First-principles data

Q: What does DFT (PBEsol) give for Ti3O (P312) (+1% (0001) biaxial strain)?
A: The lattice constant a is 5.148 Å, the lattice constant c is 14.01 Å, the density is 4.943 g/cm³, the mean distance to the nearest neighbour is 2.094 Å, the shortest distance from Ti to its first shell of neighbours is 2.093 Å and the longest distance from Ti to its first shell of neighbours is 2.099 Å.
Experimentally, unstrained Ti3O (P312) has a = 5.142, c = 14.308 Å (cell quoted from ICSD entry 36055).

Q: What does r2SCAN meta-GGA give for PdCoSbAs (Pmm2) (+1.2% (001) biaxial strain)?
A: The lattice constant a is 3.817 Å, the lattice constant b is 5.430 Å, the lattice constant c is 6.627 Å, the density is 8.755 g/cm³, the mean distance to the nearest neighbour is 2.500 Å and the shortest distance from Pd to its first shell of neighbours is 2.639 Å.

Task: estimate the r2SCAN meta-GGA result for SnSiO4 (R-3m) (4 GPa).
Answer: lattice constant a 5.680 Å, lattice constant c 27.79 Å, density 2.705 g/cm³, mean distance to the nearest neighbour 1.665 Å, shortest distance from O to its first shell of neighbours 1.591 Å and longest distance from O to its first shell of neighbours 1.887 Å

Task: estimate the DFT (PBEsol) result for BFN (P4/mmm) (+1.6% (110) biaxial strain).
Answer: lattice constant a 4.006 Å, lattice constant c 8.373 Å, density 6.422 g/cm³, mean distance to the nearest neighbour 2.146 Å, shortest distance from Ba to its first shell of neighbours 2.778 Å and longest distance from Ba to its first shell of neighbours 3.021 Å